Calculated properties

When monoclinic SrAcFePaO₆ [Pc] is calculated with r2SCAN+U, the shear modulus G is 42 GPa and the Young modulus is 113 GPa.
We ran r2SCAN+U on orthorhombic CuFeTaO₄F₂ [Pna2₁] and found that its volume is 11.2 Å3/atom.
When cubic Cr₁₅Ga [Pm3̄m] is calculated with r2SCAN, the calculated density is 6.74 g cm⁻³, the cohesive energy per atom is 3.46 eV/atom and the total DOS at the Fermi energy is 0.047 per eV per atom.
We ran r2SCAN on Cs2MgGe4 [Pccn] and found that its magnetic moment is 0.00 μB per atom.
When orthorhombic Sr₃WP₄ [Pnma] is calculated with r2SCAN, the calculated density is 4.53 g cm⁻³, the energy above the convex hull of competing phases is 24 meV per atom and the cohesive energy per atom is 4.38 eV/atom.
When orthorhombic ThVO₃ [Pnma] is calculated with r2SCAN+U, the calculated min. direct gap is 2.16 eV.
When triclinic Cu₂RuWO₆ [P1̄] is calculated with r2SCAN, the magnetic moment is 0.10 μB per atom.
When orthorhombic NiFe₂Se₃ [Pmmn] is calculated with r2SCAN+rVV10, the magnetic moment is 0.00 μB per atom.
We ran r2SCAN+rVV10 on rhombohedral Sc₃TiMnP₅ [R3̄m] (remark: the magnetic order is undecided) and found that its largest local moment is 3.32 μ_B, its Js is 0.23 T, its absolute spin polarisation at the Fermi level is 7 % and its energy change from FM to the most stable non-FM ordering is 0.0 meV per magnetic atom.
When tetragonal Mn₃Al₅ [I4/mmm] is calculated with r2SCAN, the calculated density is 4.42 g cm⁻³, the energy above the convex hull of competing phases is -10 meV per atom, the cohesive energy per atom is 3.74 eV/atom and the total DOS at the Fermi energy is 0.29 per eV per atom.
We ran r2SCAN on cubic CeIr₂ [Fd3̄m] (remark: the magnetic order is undecided) and found that its largest local moment is 0.36 μ_B, its Js is 0.08 T, its absolute spin polarisation at the Fermi level is 4 % and its energy change from FM to the most stable non-FM ordering is 4 meV per magnetic atom.
When triclinic HgZn₂In₄Se₉(101̄) surface [P1] is calculated with r2SCAN+rVV10 (remark: may be polar), the surface energy is 0.63 J/m2.
We ran r2SCAN+rVV10 on orthorhombic Co₃In₃P₄ [Cmc2₁] (nonmagnetic calculation) and found that its calculated density is 6.58 g cm⁻³, its cohesive energy per atom is 3.93 eV/atom and its total DOS at the Fermi energy is 0.489 per eV per atom.
We ran r2SCAN+U on tetragonal Sr₂CuSbO₆ [I4/m] and found that its enthalpy of formation is -2.10 eV/atom.
We ran r2SCAN on triclinic Na₄WO₅ [P1̄] and found that its volume is 11.8 Å3/atom.
We ran r2SCAN+rVV10 on orthorhombic PdGa₂Se₄ [Pnnm] and found that its volume is 23.7 Å3/atom.
We ran r2SCAN on trigonal Cr₂Si [P31m] and found that its enthalpy of formation is -0.11 eV/atom.
When orthorhombic GeSe₂ [Ibam] is calculated with r2SCAN+rVV10, the magnetic moment is 0.00 μB per atom.
We ran r2SCAN+rVV10 on monoclinic CsFeSe₂ [C2/m] and found that its largest local moment is 3.33 μ_B, its Js is 0.00 T and its energy change from FM to the most stable non-FM ordering is -529 meV per magnetic atom.
Measurements on SrCO3 (Pnma) find a bulk modulus of 64 GPa (Brillouin scattering). We ran r2SCAN on SrCO3 [P-62c] and found that its B0 is 46 GPa.
When monoclinic LiAlB₄C₄ [P2₁/c] is calculated with diffusion Monte Carlo on cohesion (with LDA's fixed nodes, against r2SCAN), the cohesive energy correction ΔE_coh from diffusion quantum Monte Carlo is -0.10 eV/atom.
We ran r2SCAN on stannite-type CuZn₂InS₄ and found that its B0 is 76 GPa.
When triclinic AgAu₂BiO [P1] is calculated with r2SCAN+rVV10, the enthalpy of formation is -0.43 eV/atom.
We ran r2SCAN+U+rVV10 on AuVCl6 [P21/c] (remark: the magnetic order is undecided) and found that its magnetic moment is 0.25 μB per atom.
When monoclinic V₃As₂Se₃ [Cm] is calculated with r2SCAN+rVV10, the volume is 18.6 Å3/atom.
We ran r2SCAN on tetragonal MnInAl₂ [P4/nmm] and found that its calculated density is 5.07 g cm⁻³, its cohesive energy per atom is 3.26 eV/atom and its total DOS at the Fermi energy is 0.403 per eV per atom.
We ran r2SCAN on monoclinic Sr₂WO₅ [P2₁/c] and found that its enthalpy of formation is -2.84 eV/atom.
When monoclinic Nb₂InSn [Pm] is calculated with r2SCAN, the calculated density is 8.30 g cm⁻³, the energy above the convex hull of competing phases is 169 meV per atom, the cohesive energy per atom is 4.64 eV/atom and the total DOS at the Fermi energy is 0.45 per eV per atom.
When Mn3AlAs3 [Cm] is calculated with r2SCAN+rVV10 (remark: the magnetic order is undecided), the magnetic moment is 0.22 μB per atom.
We ran r2SCAN on V5CrGa3N3 [C2/m] and found that its calculated density is 6.62 g cm⁻³, its energy above the convex hull of competing phases is 28 meV per atom, its cohesive energy per atom is 4.94 eV/atom and its total DOS at the Fermi energy is 0.52 per eV per atom.
When orthorhombic BaAuGaSe₃ [C222₁] is calculated with r2SCAN, the calculated density is 6.26 g cm⁻³, the energy above the convex hull of competing phases is 46 meV per atom and the cohesive energy per atom is 3.77 eV/atom.
When tetragonal Sr₂Mn₂NCl₅ [P4̄2₁m] is calculated with r2SCANh, the magnetic moment is 0.00 μB per atom.